ZrTiN2 in R-3m by DFT-PBE -> density of states within about 0.2 eV of the Fermi level 0.403 states/eV per atom, mean Fermi velocity 6.617 10⁵ m/s
Fe3Co2Ni in #65, uniaxial strain ∥ [010]: -1.5% by DFT-PBE -> density of states within about 0.2 eV of the Fermi level 0.934 states/eV per atom, spin polarisation near the Fermi level -71.83 %, largest spin moment on one atom 2.730 μB, energy relative to the unstrained cell 0.527 meV/atom, uniaxial stress, positive in tension -1.507 GPa
hexagonal Co2Ge in #194, under an applied pressure of 8 GPa by WC -> density of states within about 0.2 eV of the Fermi level 1.043 states/eV per atom
CsCl-type ScAg by PBEsol+SOC -> density of states within about 0.2 eV of the Fermi level 0.837 states/eV per atom, mean Fermi velocity 4.395 10⁵ m/s
TaWCN in #160, uniaxial strain ∥ [0001]: +1.5% by DFT-PBEsol -> density of states within about 0.2 eV of the Fermi level 0.310 states/eV per atom, mean Fermi velocity 6.764 10⁵ m/s, energy relative to the unstrained cell 2.267 meV/atom, uniaxial stress, positive in tension 4.619 GPa
MnP-type PtGe, under biaxial strain of -2.4% in the (001) plane by DFT-PBEsol -> density of states within about 0.2 eV of the Fermi level 0.257 states/eV per atom, energy relative to the unstrained cell 14.38 meV/atom, mean in-plane stress, positive in tension -6.061 GPa
Fe5Ni3 in #229 by SCAN -> density of states within about 0.2 eV of the Fermi level 1.177 states/eV per atom, spin polarisation near the Fermi level -75.90 %, largest spin moment on one atom 3.063 μB
MnP-type FeP by DFT-PBE (remark: doubtful) -> density of states within about 0.2 eV of the Fermi level 0.210 states/eV per atom
SiSn in #194 by DFT-PBE -> density of states within about 0.2 eV of the Fermi level 0.526 states/eV per atom, mean Fermi velocity 9.442 10⁵ m/s, energy relative to the P-3m1 structure 147.2 meV/atom
Co3PtSi4 in #146, +2.25% [11-20]/[0001] shear strain by DFT-r2SCAN -> density of states within about 0.2 eV of the Fermi level 0.415 states/eV per atom
ZnGeAs2 in #160, +5.4% [1-100]/[0001] shear strain by DFT-PBEsol (remark: doubtful: the k-mesh, or the interpolation on it, may be too coarse) -> density of states within about 0.2 eV of the Fermi level 0.158 states/eV per atom, mean Fermi velocity 4.778 10⁵ m/s
Ni3Cu3Sn2 in #38, under biaxial strain of +3.6% in the (001) plane by DFT-PBE -> density of states within about 0.2 eV of the Fermi level 0.539 states/eV per atom
Fe2PtPdNi4 in #38, uniaxial strain ∥ [001]: -1% by DFT-PBEsol -> density of states within about 0.2 eV of the Fermi level 0.834 states/eV per atom, spin polarisation near the Fermi level -61.61 %, largest spin moment on one atom 2.954 μB, energy relative to the unstrained cell 0.619 meV/atom, uniaxial stress, positive in tension -1.631 GPa
In3Ga2Sb5 in #160, under biaxial strain of -2% in the (0001) plane by DFT-PBEsol -> density of states within about 0.2 eV of the Fermi level 0.034 states/eV per atom, energy relative to the unstrained cell 7.924 meV/atom, mean in-plane stress, positive in tension -2.008 GPa
BaPd2CSe in #99, under biaxial strain of +1% in the (100) plane by SCAN -> density of states within about 0.2 eV of the Fermi level 0.334 states/eV per atom
La2RuAlO6 in #123 by AM05 -> density of states within about 0.2 eV of the Fermi level 0.280 states/eV per atom
MnS in P63/mmc by DFT-PBE (remark: doubtful) -> density of states within about 0.2 eV of the Fermi level 0.068 states/eV per atom
FeAl in #221 by DFT-PBEsol -> density of states within about 0.2 eV of the Fermi level 1.104 states/eV per atom, mean Fermi velocity 3.104 10⁵ m/s, spin polarisation near the Fermi level -74.63 %, largest spin moment on one atom 0.754 μB [experimental value: ordered moment = 0 μB (for Fe)]
ZrW2N3 in #139 by DFT-r2SCAN -> density of states within about 0.2 eV of the Fermi level 0.468 states/eV per atom
V4CN3 in Pm-3m, at 7.5 GPa by DFT-PBEsol -> density of states within about 0.2 eV of the Fermi level 0.691 states/eV per atom, shear modulus (Hill average) 211.1 GPa, Young's modulus (Hill average) 532.9 GPa, elastic constant C11 783.3 GPa, elastic constant C12 168.9 GPa, elastic constant C44 163.6 GPa
PtCoNi2Si4 in #6, uniaxial strain ∥ [010]: -1.6% by DFT-PBEsol -> density of states within about 0.2 eV of the Fermi level 0.268 states/eV per atom, energy relative to the unstrained cell 1.009 meV/atom, uniaxial stress, positive in tension -1.213 GPa
HgSnBi2 in #160 by DFT-PBE -> density of states within about 0.2 eV of the Fermi level 0.263 states/eV per atom, mean Fermi velocity 5.250 10⁵ m/s
Fe7Mo in Im-3m by DFT (LDA) -> density of states within about 0.2 eV of the Fermi level 0.766 states/eV per atom, spin polarisation near the Fermi level 7.60 %, largest spin moment on one atom 2.251 μB
B1 InN, +1.5% biaxial strain in (001), no Poisson relaxation by DFT-PBE (remark: doubtful) -> density of states within about 0.2 eV of the Fermi level 0.014 states/eV per atom